When the (101) surface of Ni2AuSn (space group I4/mmm) (13.2 Å film) is calculated with DFT-HSE06, the N(E) within ~0.2 eV of EF is 0.401 states/eV per atom. We ran DFT (LDA) on a neutral silver-on-tin antisite defect in SnAg₄Se₅ (space group I4/m) (40 atoms per supercell) and found that its N(E) within ~0.4 eV of EF is 0.456 states/eV per atom. When a silver-on-palladium substitution in GaNiPd (space group P4/nmm) (1 out of 8) is calculated with DFT-HSE06, the substitution energy E_sub is 0.9 eV. When PtNa₂I₆ (space group R3̄) is calculated with r2SCAN+D3(BJ), the atomic volume is 35 Å³ per atom. We ran AM05 on the (101) face of PtRh₂Sc₃ (space group P4/mmm) (d_slab = 9.1 Å) and found that its N(E) within ~0.2 eV of EF is 0.478 states/eV per atom. When the (001) surface of BaNiSi (space group Cmce) (3.8 Å film) is calculated with BEEF-vdW, the valence band maximum below the vacuum level is 4.4 eV. When a zinc-on-gallium substitution (next to 2 N) in Ga₄NAs₃ (space group Amm2) (1 out of 16) is calculated with PET-MAD-S 1.6 (machine-learned potential), the substitution energy E_sub is -0.1 eV. When a hafnium-on-yttrium substitution (next to 2 Al and 6 Zn) in AlZn₃Y₄ (space group Pmmm) (1 out of 16) is calculated with DFT-HSE06, the N(E) within ~0.4 eV of EF is 0.557 states/eV per atom. When a neutral Zr-on-Ba antisite in Ba2YZrO6 (space group C2/m) (30-atom cell, from the pure elements) is calculated with DFT-r2SCAN, the formation enthalpy is -4.7 eV. We ran DFT (LDA) on Ti₂Ag₃LiCs₄Te₈ (space group C2) (remark: doubtful: it includes the strain energy of another functional's geometry) and found that its enthalpy of mixing ΔH_mix from the C222 end members Cs₂Li₂TiTe₄ and Cs₂Ag₂TiTe₄ is 0.031 meV atom⁻¹. When BaSrSe2O8 (space group R-3) is calculated with SevenNet-0 (machine-learned potential), the bulk modulus K is 38 GPa. In the lab, SiC (P63mc) shows a volume of 10.34 Å³/atom (diffraction). When 2H-SiC is calculated with DFT-r2SCAN, the atomic volume is 10 Å³ per atom. We ran rVV10 on a silicon-on-arsenic substitution in β-As₂Te₃ (space group R3̄m) (1 out of 14) and found that its computed energy separation between the highest filled and lowest empty states is 0.000 eV. When the (010) face of Sn₃CuNi₃ (space group Cm) (d_slab = 8.1 Å) is calculated with DFT-HSE06, the vacuum work function is 4.4 eV. We ran DFT-r2SCAN on Ca2PF (space group Pmmn) and found that its atomic volume is 21 Å³ per atom. When Cd₂ZnMg₃S₃Se₃ (space group Cm) is calculated with DFT-HSE06, the enthalpy of mixing ΔH_mix from the Cm end members MgZnSSe and MgCdSSe is -2.604 meV atom⁻¹.